DFT results

| Compound | Space group | System | Theory | Remark | Result | measured |
|---|---|---|---|---|---|---|
| orthorhombic TiCoSi | Pnma | +3.6% [100]/[010] shear strain | DFT (PBEsol) | - | calculated electronic band gap 0.00 eV | - |
| tetragonal Hf2Pd | I4/mmm | lattice fixed to that of Ti2Pd | DFT (PBE) | - | DOS within ~0.2 eV of E_F 0.475 states/eV per atom | - |
| rhombohedral LiMnO2 (lithium manganese dioxide) | R3m | - | DFT (PBE) | not the ground state | volume per atom 9.7 Å^3/atom | LiMnO2 (Pmmn): volume 9.26 Å³/atom (diffraction) |
| LiBi | P4/mmm | - | DFT (PBE) | - | volume per atom 24.0 Å^3/atom | - |